First-principles data

Compound & Space group & System & Method & Calculated Eg [eV] & experiment \\
\hline
cubic ZnTe & - & - & GW (G0W0@PBEsol) & 1.91 & band gap 2.26 eV (bulk) \\
ZrSn₃S₈ & R3̄m, #166 & -2% uniaxial strain along [0001] & RPBE & 0.65 & - \\
Sc₂BiFeO₆ & Cm, #8 & +2% biaxial strain in the (001) plane & HSE06 & 3.06 & - \\
ordered Cd₀.₅Hg₀.₅S & P3m1, #156 & +1.6% biaxial strain in the (10-10) plane & HSE06@PBE & 1.04 & - \\
NaAgClI & P4/mmm & - & GGA-PBE & 0.41 & - \\
W3MoSe8 & Pmm2 & +0.75% biaxial strain in the (010) plane & HSEsol & 1.26 & - \\
CoNiSi₄ & C2/m, #12 & -2.4% biaxial strain in the (001) plane & LDA & 0.00 & - \\
wurtzite MgTe & - & - & GW (G0W0@PBE) & 3.67 & band gap 3.49 eV (β, wurtzite, direct) \\
ordered Cd₀.₅Zn₀.₅GeSe₂ & P4mm, #99 & at 3 GPa & LDA & 0.00 & - \\
WSTe & R3m, #160 & - & GW (G0W0@PBE) & 0.78 & - \\
SnC & F-43m & on the lattice of WC & HSE06 & 1.96 & - \\
NbP & P-6m2 & +1.5% biaxial strain in the (0001) plane & WC & 0.00 & unstrained NbP (I41md): band gap 0 eV (a metal, no gap) \\